{"compound": "NbSi₂CGe₂", "space_group": "Imm2", "method": "PET-OMat-S (machine-learned potential)", "remark": "without LO-TO splitting", "highest phonon wavenumber at q = 0 (without LO–TO splitting) [cm-1]": 784}
{"compound": "Zr₃Si₃N₈", "space_group": "Pm", "method": "PET-MAD-S 1.6 (machine-learned potential)", "remark": "without LO-TO splitting", "highest phonon wavenumber at q = 0 (without LO–TO splitting) [cm-1]": 1024}
{"compound": "In₃AlGa₂P₆", "space_group": "P31m", "system": "-2% (0001) biaxial strain", "method": "DFT (PBEsol)", "remark": "without LO-TO splitting", "highest phonon wavenumber at q = 0 (without LO–TO splitting) [cm-1]": 419}
{"compound": "B2 CoFe", "space_group": "Pm3̄m", "system": "under 12 GPa", "method": "MACE-MPA-0 (machine-learned potential)", "remark": "without LO-TO splitting", "highest phonon wavenumber at q = 0 (without LO–TO splitting) [cm-1]": 239}
{"compound": "LaB₆", "space_group": "Pm3̄m", "system": "under 2 GPa", "experiment": "LaB6 (Pm-3m) at ambient pressure: highest zone-centre phonon = 1234 cm⁻¹ (powder, Raman scattering)", "method": "DFT (LDA)", "remark": "without LO-TO splitting", "highest phonon wavenumber at q = 0 (without LO–TO splitting) [cm-1]": 1310}
{"compound": "Sr₂NbZrO₆", "space_group": "P4/mmm", "method": "MACE-MPA-0 (machine-learned potential)", "remark": "without LO-TO splitting", "highest phonon wavenumber at q = 0 (without LO–TO splitting) [cm-1]": 653}
{"compound": "HfCrCN", "space_group": "P3m1", "method": "MACE-MPA-0 (machine-learned potential)", "remark": "without LO-TO splitting", "highest phonon wavenumber at q = 0 (without LO–TO splitting) [cm-1]": 549}
{"compound": "CrZrCN", "space_group": "P4/mmm", "method": "PET-OMat-S (machine-learned potential)", "remark": "not the ground state; without LO-TO splitting", "highest phonon wavenumber at q = 0 (without LO–TO splitting) [cm-1]": 598}
{"compound": "Bi₅PSe₃Te₃", "space_group": "P3m1", "method": "GFN1-xTB (tight binding)", "remark": "without LO-TO splitting", "highest phonon wavenumber at q = 0 (without LO–TO splitting) [cm-1]": 294}
{"compound": "Li₂O", "space_group": "Pn3̄m", "experiment": "Li2O (antifluorite, Fm-3m): highest zone-centre phonon = 520 cm⁻¹ (powder, Raman spectroscopy)", "method": "MACE-MPA-0 (machine-learned potential)", "remark": "without LO-TO splitting", "highest phonon wavenumber at q = 0 (without LO–TO splitting) [cm-1]": 719}
{"compound": "Y2ScAlO6", "space_group": "P-6m2", "method": "SevenNet-l3i5 (machine-learned potential)", "remark": "without LO-TO splitting", "highest phonon wavenumber at q = 0 (without LO–TO splitting) [cm-1]": 766}
{"compound": "chalcopyrite ZnSnAs₂", "method": "PET-OMat-S (machine-learned potential)", "remark": "without LO-TO splitting", "highest phonon wavenumber at q = 0 (without LO–TO splitting) [cm-1]": 225}
{"compound": "CsKHCl", "space_group": "P4mm", "system": "+2.4% [001] uniaxial strain, lateral dimensions fixed", "method": "DFT (PBEsol)", "remark": "without LO-TO splitting", "highest phonon wavenumber at q = 0 (without LO–TO splitting) [cm-1]": 549}
{"compound": "YTiO₂S", "space_group": "P4/mmm", "method": "MACE-MPA-0 (machine-learned potential)", "remark": "without LO-TO splitting", "highest phonon wavenumber at q = 0 (without LO–TO splitting) [cm-1]": 439}
{"compound": "Si₂CO₆", "space_group": "C222", "method": "MACE-MPA-0+D3(BJ) (machine-learned potential)", "remark": "without LO-TO splitting", "highest phonon wavenumber at q = 0 (without LO–TO splitting) [cm-1]": 1221}
{"compound": "Nb₂TiRe", "space_group": "P2/m", "method": "DFT (PBEsol)", "remark": "without LO-TO splitting", "highest phonon wavenumber at q = 0 (without LO–TO splitting) [cm-1]": 257}
{"compound": "ScBN₂", "space_group": "P3m1", "method": "PET-MAD-S 1.6 (machine-learned potential)", "remark": "without LO-TO splitting", "highest phonon wavenumber at q = 0 (without LO–TO splitting) [cm-1]": 1119}
{"compound": "WMoSe4", "space_group": "P-6m2", "method": "PBE+D3(BJ)", "remark": "without LO-TO splitting", "highest phonon wavenumber at q = 0 (without LO–TO splitting) [cm-1]": 349}
{"compound": "ScNiAs", "space_group": "F4̄3m", "method": "MACE-MPA-0 (machine-learned potential)", "remark": "without LO-TO splitting", "highest phonon wavenumber at q = 0 (without LO–TO splitting) [cm-1]": 259}
{"compound": "MoSeTe", "space_group": "R3m", "method": "rev-vdW-DF2", "remark": "without LO-TO splitting", "highest phonon wavenumber at q = 0 (without LO–TO splitting) [cm-1]": 309}
{"compound": "CsLaS₂", "space_group": "R3̄m", "method": "DFT (PBE)", "remark": "without LO-TO splitting", "highest phonon wavenumber at q = 0 (without LO–TO splitting) [cm-1]": 235}
{"compound": "hcp Ag", "space_group": "P6₃/mmc", "method": "PBE+rVV10L", "remark": "without LO-TO splitting", "highest phonon wavenumber at q = 0 (without LO–TO splitting) [cm-1]": 167}
{"compound": "WMoO₆", "space_group": "P2₁", "method": "SevenNet-0 (machine-learned potential)", "remark": "without LO-TO splitting", "highest phonon wavenumber at q = 0 (without LO–TO splitting) [cm-1]": 963}
{"compound": "cubic perovskite PbSnO3", "space_group": "Pm-3m", "method": "LAK", "remark": "without LO-TO splitting", "highest phonon wavenumber at q = 0 (without LO–TO splitting) [cm-1]": 662}